First-principles data

We ran DFT-PBEsol on N_{B}^0 in CsBC4N4 (space group I4_1/a) (simulation box of 40 atoms) and found that its calculated maximum bandgap in the neighbourhood of the Fermi energy is 2.168 eV and its calculated occupied-unoccupied gap is 2.168 eV.
When Ge_{Si}^0 (site 2 of 4) in Ge5Si7 (space group P-4m2) (simulation box of 48 atoms) is calculated with DFT-HSE06, the calculated maximum bandgap in the neighbourhood of the Fermi energy is 0.976 eV and the calculated occupied-unoccupied gap is 0.976 eV.
When As substituting for O in RbLiO (space group Pnma) (1 in 8) is calculated with DFT-HSE06, the calculated maximum bandgap in the neighbourhood of the Fermi energy is 1.156 eV, the calculated occupied-unoccupied gap is 1.085 eV, the M_tot per cell is 1 Bohr magnetons and the maximum local spin moment is 0.454 Bohr magnetons.
When SO3 (space group P21/c) is calculated with OFR2, the calculated maximum bandgap in the neighbourhood of the Fermi energy is 5.456 eV and the calculated occupied-unoccupied gap is 5.456 eV.
We ran DFT-r2SCAN on ScInAl2N4 (space group C2/m) and found that its calculated maximum bandgap in the neighbourhood of the Fermi energy is 2.394 eV and its calculated occupied-unoccupied gap is 2.394 eV.
We ran DFT-r2SCAN on a neutral H interstitial in Cs3H2Br (space group P-3m1) (24-atom cell) and found that its calculated maximum bandgap in the neighbourhood of the Fermi energy is 2.164 eV and its calculated occupied-unoccupied gap is 0.941 eV.
When B substituting for Ga (site 1 of 2) in ZnGa4GeN6 (space group Cm) (1 in 12) is calculated with DD-r2SCANH, the calculated maximum bandgap in the neighbourhood of the Fermi energy is 3.095 eV and the calculated occupied-unoccupied gap is 3.095 eV.
We ran MGGAC on Si_{Sb} (site 2 of 2) in Ga2Al3P3Sb2 (space group Cm) (substitution level 1/6) and found that its calculated maximum bandgap in the neighbourhood of the Fermi energy is 1.150 eV and its calculated occupied-unoccupied gap is 0.000 eV.
Experimentally, Ba3MnNb2O9 (P-3m1) has an ordered moment of 4.91 μB (for Mn, 1.5 K, neutron powder diffraction). We ran sX-LDA on Ba3MnNb2O9 (space group P-3m1) and found that its calculated maximum bandgap in the neighbourhood of the Fermi energy is 3.605 eV, its calculated occupied-unoccupied gap is 3.605 eV and its maximum local spin moment is 4.678 Bohr magnetons.
We ran DFT-PBEsol on Rb_{i}^0 in Rb2UO4 (space group I4/mmm) (simulation box of 35 atoms) and found that its calculated maximum bandgap in the neighbourhood of the Fermi energy is 2.039 eV and its calculated occupied-unoccupied gap is 0.000 eV.
In experiments on undoped TaNO (P21/c), the band gap is 2.4 eV (powder, diffuse reflectance). When La_{Ta} in β-TaNO (space group P2_1/c) (substitution level 1/8) is calculated with r2SCAN+rVV10, the calculated maximum bandgap in the neighbourhood of the Fermi energy is 2.178 eV and the calculated occupied-unoccupied gap is 2.178 eV.
Measurements on CdSiAs2 (I-42d) find a band gap of 1.6 eV (chalcopyrite, 298 K). When chalcopyrite CdSiAs2 is calculated with DD-r2SCANH, the calculated maximum bandgap in the neighbourhood of the Fermi energy is 1.495 eV and the calculated occupied-unoccupied gap is 1.495 eV.
When Te_{P} (site 6 of 6) in Ga4NP3 (space group Cm) (substitution level 1/12) is calculated with DFT-PBEsol, the calculated maximum bandgap in the neighbourhood of the Fermi energy is 0.439 eV and the calculated occupied-unoccupied gap is 0.000 eV.
We ran DFT-r2SCAN on Sn_{In} in InAsO4 (space group Cmcm) (substitution level 1/8) and found that its calculated maximum bandgap in the neighbourhood of the Fermi energy is 2.032 eV and its calculated occupied-unoccupied gap is 0.000 eV.
When Vac_{Al}^0 (site 1 of 2) in Al2TaNbO8 (space group Cm) (simulation box of 36 atoms) is calculated with DD-RSH-CAM (remark: doubtful), the calculated maximum bandgap in the neighbourhood of the Fermi energy is 4.371 eV.
We ran optB88-vdW on Vac_{As}^0 in Ca2AsH (space group Cmcm) (simulation box of 32 atoms) and found that its calculated maximum bandgap in the neighbourhood of the Fermi energy is 0.721 eV and its calculated occupied-unoccupied gap is 0.000 eV.
We ran DFT-r2SCAN on a neutral O interstitial in K3CoN6O12 (space group Fm-3) (44-atom cell) and found that its calculated maximum bandgap in the neighbourhood of the Fermi energy is 2.805 eV and its calculated occupied-unoccupied gap is 2.805 eV.
When Xe_{i}^0 in HfSnTe4 (space group Cmc2_1) (simulation box of 36 atoms) is calculated with HSEsol, the calculated maximum bandgap in the neighbourhood of the Fermi energy is 0.769 eV and the calculated occupied-unoccupied gap is 0.769 eV.
Experimentally, undoped Ga2O3 (α, corundum, R-3c) has a band gap of 5.1 eV. When Cd substituting for Ga in alpha-Ga2O3 (space group R-3c) (1 in 28) is calculated with DD-PBE0, the calculated maximum bandgap in the neighbourhood of the Fermi energy is 3.755 eV, the calculated occupied-unoccupied gap is 0.000 eV, the M_tot per cell is 1 Bohr magnetons and the maximum local spin moment is 0.128 Bohr magnetons.
We ran B3LYP on Cs2InF5 (space group P4/mmm) and found that its calculated maximum bandgap in the neighbourhood of the Fermi energy is 7.184 eV and its calculated occupied-unoccupied gap is 7.184 eV.
When Hg_{Pb}^0 (site 2 of 2) in Pb2Sn3HgS6 (space group P1) (simulation box of 36 atoms) is calculated with SCAN0 (remark: doubtful), the calculated maximum bandgap in the neighbourhood of the Fermi energy is 1.458 eV and the calculated occupied-unoccupied gap is 1.458 eV.
When Vac_{Li}^0 (site 2 of 2) in Li2AgMnCl6 (space group P1) (simulation box of 30 atoms) is calculated with HSE12, the calculated maximum bandgap in the neighbourhood of the Fermi energy is 1.796 eV, the calculated occupied-unoccupied gap is 0.655 eV, the M_tot per cell is 11 Bohr magnetons and the maximum local spin moment is 3.934 Bohr magnetons.
We ran DFT-HSE06 on Ga_{Zn} in MgZnS2 (space group P-4m2) (substitution level 1/8) and found that its calculated maximum bandgap in the neighbourhood of the Fermi energy is 2.658 eV, its calculated occupied-unoccupied gap is 0.384 eV, its M_tot per cell is 0.996 Bohr magnetons and its maximum local spin moment is 0.310 Bohr magnetons.
When Cu3VS3Se (space group R3m) is calculated with DFT-HSE06, the calculated maximum bandgap in the neighbourhood of the Fermi energy is 1.912 eV and the calculated occupied-unoccupied gap is 1.912 eV.